DFT results

[TM] tetragonal MgPbC4N4S4 (I-4): formation energy from the elements = -0.1 eV per atom
[PET-OMAD-S+D3(BJ) (machine-learned potential)] 2H-WS2 (P63/mmc): volume per atom = 17 Å³ per atom; vs experimental value: volume = 17.68 Å³/atom (diffraction)
[r²SCAN+SOC] rhombohedral IrPt3Rh4 (R-3m), P = 3 GPa: volume per atom = 14 Å³ per atom
[LDA] B2 RhAl (Pm-3m), +1% biaxial strain in the (111) plane: volume per atom = 13 Å³ per atom
[r²SCAN] hexagonal CdS (P63mc): average distance from each atom to its closest neighbor = 2.545 Å, a = 4.158 Å, length of lattice vector c = 27.13 Å, mean bond length between the Cd site and its 4 nearest neighbours = 2.545 Å
[BEEF-vdW] trigonal VTiSiC3 (P3m1), P = 1.5 GPa: calculated bandgap = 0.0 eV
[PET-MAD-S 1.6 (machine-learned potential)] monoclinic MgSiSb2 (Cm): formation energy from the elements = -0.1 eV per atom
[HSE06] monoclinic CuV2Te4 (C2/m): calculated bandgap = 0.0 eV
[HISS+SOC] L12 TiRh3: calculated bandgap = 0.0 eV; vs experimental value: band gap = 0 eV (a metal, no gap)
[PBEsol] hexagonal Ga2S3 (P61), biaxially strained by +2% in the (11-20) plane, cell otherwise fixed (remark: without LO-TO splitting): ω_max(Γ) = 391 cm^-1; vs experimental value: unstrained Ga2S3 (Cc): highest zone-centre phonon = 411 cm⁻¹ (powder, infrared spectroscopy)
[MACE-MPA-0 (machine-learned potential)] tetragonal Li2LaAlO4 (I-42m): K0 = 112 GPa
[PBEsol] monoclinic Ta3Ge5As (C2): volume per atom = 16 Å³ per atom
[HSE06] tetragonal BaSr3Cl4I4 (I4mm): calculated Eg (direct) = 3.921 eV
[PBEsol] orthorhombic Ba2GaSi5In2 (Amm2): volume per atom = 23 Å³ per atom
[RS-DDH] trigonal Cd3Hg2Zn3S8 (P3m1), P = 1.5 GPa: calculated Eg (direct) = 1.746 eV
[SCAN] tetragonal CaMg2Au2 (I4/mmm): near-Fermi-level density of states (DOS, window half-width ≈ 0.2 eV) = 0.410 states/eV per atom
[PBEsol+D3(BJ)] tetragonal KAlSnO4 (I-4): calculated bandgap = 3.1 eV
[rVV10] monoclinic AuAsTe (Cm): formation energy from the elements = 0.0 eV per atom
[r²SCAN] monoclinic TiRhCu (C2/c), +1.5% isotropic strain within the (010) plane (remark: without LO-TO splitting): ω_max(Γ) = 271 cm^-1
[PET-OMat-S (machine-learned potential)] orthorhombic Ba2SrO3 (Cmcm), P = 4.5 GPa: volume per atom = 19 Å³ per atom
[r²SCAN+D3(BJ)-ATM] tetragonal Cd4SeTe3 (I-42m) (remark: doubtful): orientationally averaged electronic relative permittivity εr,∞ = 7.312, directionally averaged long-wavelength refractive index = 2.704
[vdW-DF3-opt2] tetragonal Rb2CdF2Cl2 (I4/mmm), P = 1.5 GPa (remark: without LO-TO splitting): ω_max(Γ) = 350 cm^-1
[HSE06] CoRh3Sn8 (P422): calculated bandgap = 0.0 eV
[optB88-vdW] Sr4Cu2N (I4/mmm): calculated bandgap = 0.0 eV
[HSEsol] hexagonal TiCoSi (P63mc): volume per atom = 13 Å³ per atom
[MVS] cubic Zr3PbO8 (P-43m) (remark: doubtful): hole effective mass (harmonic mean over directions) = 1.577 mₑ
[r²SCAN+rVV10] trigonal NbReS3Se (P3m1): near-Fermi-level density of states (DOS, window half-width ≈ 0.2 eV) = 0.696 states/eV per atom
[PET-OMAD-S (machine-learned potential)] tetragonal LaRuGa5 (P4/mmm): formation energy from the elements = -0.5 eV per atom
[LDA] triclinic HgGaAlS3Se (P1): frequency of the lowest Γ-point optical mode (negative values denote imaginary frequencies) = 58.79 cm^-1
[rev-vdW-DF2] orthorhombic WCr2 (Fmmm): near-Fermi-level density of states (DOS, window half-width ≈ 0.4 eV) = 0.753 states/eV per atom
[RPA@r²SCAN] RbAgH3 (I4/mmm) (remark: doubtful: it includes the strain energy of another functional's geometry): formation energy from the elements = 0.1 eV per atom
[HSE06] tetragonal Cs2NaInBr2Cl4 (I4/mmm): calculated bandgap = 3.9 eV